DFT results

Formula	Space group	Case	Functional	Remark	Result	lab value
HgGeTe	P3m1, No. 156	neutral Ge vacancy defect, pure-element reservoirs, 27-atom supercell	PET-OMAD-S (machine-learned potential)	-	formation energy 0.5 eV	-
MgTaGe	P4/nmm, No. 129	(001) surface, 14.0-Å-thick slab	HSE12s	-	density of states within about 0.2 eV of the Fermi level 0.465 states/eV per atom	-
Ti3ZnO	Cmcm, No. 63	neutral Ti vacancy defect (site 2 of 2), pure-element reservoirs, 30-atom supercell	r2SCAN	-	formation energy 2.3 eV	-
NbCo4Al	F-43m, No. 216	Cd dopant on an Al site, 1 in every 4 substituted	HSE12s	-	density of states within about 0.4 eV of the Fermi level 0.239 states/eV per atom; spin polarisation near the Fermi level 15.12 %; net spin moment of the cell 23.3 μB; largest spin moment on one atom 2.255 μB	-
Sc2BiSbTe6	Pm, No. 6	-	PET-OMat-S+D3(BJ) (machine-learned potential)	without LO-TO splitting	highest zone-center phonon 235 cm⁻¹	-
La5GeSe4	I4/m, No. 87	neutral La vacancy defect (next to 1 Ge and 5 Se), 30-site supercell	r2SCAN	-	density of states within about 0.4 eV of the Fermi level 0.406 states/eV per atom	-
Zr2NbAu	P4/mmm, No. 123	(110) surface, 9.7-Å-thick slab	PBEsol	-	surface energy 1.8 J/m²	-
Au4In2SnSb	I4/mmm, No. 139	-	PBEsol	-	volume 22 Å³ per atom	-
Fe5Ag3PtNi	Pmm2, No. 25	-	EAM (force field)	-	elastic Debye temperature 281.7 K	-
Cu2HgSnTe4	I-42m, No. 121	Mo dopant on a Hg site, 1 in every 4 substituted	r2SCAN	-	lattice constant a 6.260 Å; lattice constant c 12.30 Å; mean distance from the doped site to its 4 nearest neighbours 2.621 Å; change in volume per atom -0.551 %	-
KAuI4	P21/c	(001) surface, 20.3 Å film	vdW-DF-cx	-	ionization energy 5.2 eV	-
Zr6C5	C2/m, No. 12	-	mBEEF	-	density of states within about 0.4 eV of the Fermi level 0.254 states/eV per atom	-
W3MoSe2Te6	P3m1	neutral W interstitial, 36-atom cell, from the pure elements	PET-OMat-S (machine-learned potential)	doubtful: it includes the strain energy of another functional's geometry	formation energy 3.5 eV	-
antimony phosphide (SbP)	R3m, No. 160	nanosheet, 1-layer-thick film	HISS	-	computed band gap 2.7 eV	-
ordered Mg0.25Zn0.75O	Pm, No. 6	-	HSE06	-	computed widest gap near the Fermi level 3.039 eV; computed gap between filled and empty levels 3.039 eV	Mg0.25Zn0.75O (alloy, wurtzite, P63mc): band gap = 3.8 eV (film, 300 K, optical absorption)
Ga6PSb3As2	C2, No. 5	-	PBEsol	-	volume 25 Å³ per atom	-